Calculated properties

## CrRuFeGa (space group F-43m)
DFT-LDA results
computed energy band gap: 0.00 eV

## ordered Sn0.5Ge0.5S (space group Pmc21), 1 + 1 superlattice
revM06 results
computed energy band gap: 2.62 eV

## cubic LAO (space group Pm-3m)
evGW0@r2SCAN results
computed energy band gap: 5.11 eV
experiment: LaAlO3 (amorphous): band gap 5.6 eV

## VWC2 (space group Imm2)
SCAN results
computed energy band gap: 0.00 eV

## MgPb2SnS4 (space group C2/m)
HSE12 results
computed energy band gap: 1.01 eV

## ordered ZnSe0.5S0.5 (space group P-4m2), 1 + 1 superlattice
DD-PBE0 results
computed energy band gap: 2.75 eV

## Na2SrS2 (space group P-3m1)
hybrid DFT (HSE06) results
computed energy band gap: 3.96 eV

## InBiV2O8 (space group P2/c), 2 + 2 superlattice
sX-LDA results
computed energy band gap: 2.46 eV

## full-Heusler Fe2TiSi
DFT (r2SCAN) results
computed energy band gap: 0.76 eV
experiment: Fe2TiSi (full Heusler L2_1, Fm-3m): band gap 0.4 eV (film, 300 K, optical absorption)

## Co8N (space group Fm-3m)
DFT (r2SCAN) results
computed energy band gap: 0.00 eV

## Zr3Ti3CN2 (space group P31m), 1 + 1 superlattice
hybrid DFT (HSE06) results
computed energy band gap: 0.00 eV

## NiAl2 (space group Fm-3m)
SCAN+rVV10 results
computed energy band gap: 0.00 eV

## FeCo2Pt2Pd3 (space group P4/nmm), 2 + 2 superlattice
DFT-LDA results
computed energy band gap: 0.00 eV

## W3Pb (space group Pm-3n)
DFT (r2SCAN) results
computed energy band gap: 0.00 eV

## Mg4NiPdAl2 (space group P-6m2), 3 + 3 superlattice
hybrid DFT (HSE06) results
computed energy band gap: 0.00 eV

## ordered Hf0.5Ti0.5In0.5Ga0.5 (space group P4mm)
HSE12s+SOC results
computed energy band gap: 0.00 eV

## Ti2PdIrSiGe (space group Pm), 1 + 1 superlattice
v2-sregTM results
computed energy band gap: 0.00 eV

## ordered Hf0.5Ti0.5W2N (space group P4mm), 1 + 1 superlattice
TPSS results
computed energy band gap: 0.00 eV

## Mo4IrRhCo2 (space group P4/nmm), 2 + 2 superlattice
DFT (r2SCAN) results
computed energy band gap: 0.00 eV

## VZnCd2 (space group P4/mmm)
DFT-LDA results
computed energy band gap: 0.00 eV

## LaCmBr6 (space group P-6)
PBE0-1/3 results
computed energy band gap: 5.71 eV

## silicon phosphide, 2D sheet
HSEsol results
computed energy band gap: 2.10 eV

## HfTiBr3Cl3 (space group P31m), 3 + 3 superlattice
r2SCAN+D3(BJ) results
computed energy band gap: 0.00 eV

## SnPbTe2 (space group P-3m1), 1 + 1 superlattice
hybrid DFT (HSE06) results
computed energy band gap: 0.00 eV

## CoNiInSb (space group Pmn21)
rMGGAC results
computed energy band gap: 0.00 eV

## SnPbO2 (space group P4mm), 1 + 1 superlattice
r2SCAN+D3(BJ) results
computed energy band gap: 0.80 eV

## Ba2HgSn (space group P4/mmm)
hybrid DFT (HSE06) results
computed energy band gap: 0.00 eV

## CoNiAu2Cu2In2 (space group P-4m2), 1 + 1 superlattice
hybrid DFT (HSE06) results
remark: not the ground state
computed energy band gap: 0.00 eV

## Cu3In (space group I4/mmm)
hybrid DFT (HSE06) results
computed energy band gap: 0.00 eV

## BaPtGaGe2 (space group I4mm)
OFR2 results
computed energy band gap: 0.00 eV

## B1 silver(I) bromide
DFT (PBEsol) results
computed energy band gap: 0.50 eV
experiment: band gap 2.5 eV (powder, UV-vis diffuse reflectance)

## YCoFeSiGe (space group P-4m2), 1 + 1 superlattice
WC results
computed energy band gap: 0.00 eV